Computed values

compound & symmetry & case & functional & remark & result & experimental value \\
\hline
intermetallic Rb₄AgAuBi₂ & No. 12 & 197Au Mössbauer spectrum & r2SCAN+rVV10 & - & ΔEQ(Au) -4.53 mm/s; Vzz(Au) -42.7 ×10²¹ V/m²; electric field gradient asymmetry η at the gold nucleus 0.01 & - \\
kesterite Cu2ZnGeS4 & I-4 & - & GW (G0W0 from r2SCAN) & - & calculated minimum direct band gap 1.86 eV; calculated Eg (with SOC) 1.85 eV; calculated direct gap Eg,dir with spin-orbit coupling included 1.85 eV & band gap 2.07 eV (300 K, optical transmission) \\
strontium gallate (SrGa₂O₄) & No. 4 & vanadium-on-gallium substitution, on the 2a site, fractional coordinates 0.22, 0.67, 0.72 & r2SCAN with HSE06 band edges & further charges may be stable & zero-phonon line energy E_ZPL for capture of a hole by the defect with charge +1 2.66 eV; reorganization energy for hole capture by the q = +1 defect 1.13 eV; average phonon energy ⟨ħω⟩ for hole trapping at a defect of charge +1 82 meV; lower bound to the Huang-Rhys S factor for hole capture at a centre in charge state +1 13.7; classical barrier ΔEb for non-radiative hole capture in the +1 charge state 0.51 eV; photoluminescence peak energy for radiative recombination of a valence-band hole with the defect in charge state +1 1.53 eV & - \\
intermetallic CaCoGa₂ & No. 63 & - & DFT (r2SCAN) & - & Curie–Weiss temperature 14 K & - \\
intermetallic Ba₆PdPt₂ & No. 162 & - & r2SCAN+rVV10 & - & Vzz(Pt) -1.35 ×10²¹ V/m²; electric field gradient asymmetry η at the platinum nucleus 0.00 & - \\
CrVMoO7 & P-1 & at 300 K & r2SCAN+U & - & lattice contribution to the thermal conductivity along a within one grain of size 100 nm 3.5 W/(m·K); phonon thermal conductivity in the c direction inside one 100 nm grain 2.6 W/(m·K) & - \\
Al6(BO3)5F3 & P63/m & electrons & r2SCAN with spin–orbit coupling & - & thermoelectric power (TEP) at 900 K with doping of 1e+21 per cubic centimetre -32 μV/K & - \\
Bi₃IrO₇ (bismuth iridium oxide) & No. 63 & - & DFT (r2SCAN) & - & abs(m_spin) on Ir (SOC) 0.23 μ_B; net spin magnetisation including spin-orbit coupling 0.64 μB per formula unit & - \\